| Formula | Symmetry | measured | Functional | Remark | Result |
|---|---|---|---|---|---|
| orthorhombic copper(II) aluminate | #74 | CuAl2O4 (Fd-3m): volume 9.33 Å³/atom (diffraction) | r2SCAN+U | - | atomic volume 9 Å³ per atom |
| monoclinic Ag2TaXeF11 | #15 | - | HSE06+D3 | - | maximum atomic magnetic moment μ_max 0.56 μB; magnetization 0.00 T |
| monoclinic GeS4 | #4 | - | r2SCAN+rVV10 | - | volumetric mass density 2.50 g cm⁻³; formation energy ΔEcp relative to the most competing phases 14 meV per atom; atomization energy per atom 3.50 eV atom⁻¹ |
| monoclinic Cu3NiSi4O12 | #10 | - | r2SCAN+U | the magnetic order is undecided | magnetic moment per atom 0.1 μ_B/atom |
| trigonal MnFeIn2O6 | #157 | - | r2SCAN+U | - | atomic volume 12 Å³ per atom |
| Hf2CdB3 | P-3m1 | - | r2SCAN | - | enthalpy of formation -0.8 eV atom⁻¹ |
| rhombohedral Mn2Fe2Co | #166 | - | r2SCAN | - | bulk modulus 134 GPa |
| MnReN2 | R3m | - | r2SCAN | - | volumetric mass density 10.48 g cm⁻³; formation energy ΔEcp relative to the most competing phases 154 meV per atom; atomization energy per atom 5.26 eV atom⁻¹; DOS at EF 0.12 per eV per atom |
| hexagonal Ir2SiO6 | #193 | - | r2SCAN | - | enthalpy of formation -1.3 eV atom⁻¹ |
| hexagonal Ti2As | #194 | - | r2SCAN+rVV10 | - | enthalpy of formation -0.4 eV atom⁻¹ |
| cubic bismuth sesquioxide | #199 | - | r2SCANh | - | magnetic moment per atom 0.0 μ_B/atom |
| orthorhombic Ag2MnSe3S | #31 | - | r2SCAN+rVV10 | - | volumetric mass density 5.76 g cm⁻³; formation energy ΔEcp relative to the most competing phases 30 meV per atom; atomization energy per atom 3.35 eV atom⁻¹; DOS at EF 0.25 per eV per atom |
| rhombohedral dimolybdenum trioxide | #167 | - | r2SCANh | - | magnetic moment per atom 0.0 μ_B/atom |
| Au6AlP3 | P21/c | - | r2SCAN+rVV10 | - | atomic volume 18 Å³ per atom |
| rhombohedral MgBe10C4N2 | #166 | - | r2SCAN | - | enthalpy of formation -0.6 eV atom⁻¹ |
| monoclinic GeWO4 | #12 | - | HSE06 | - | atomic volume 10 Å³ per atom |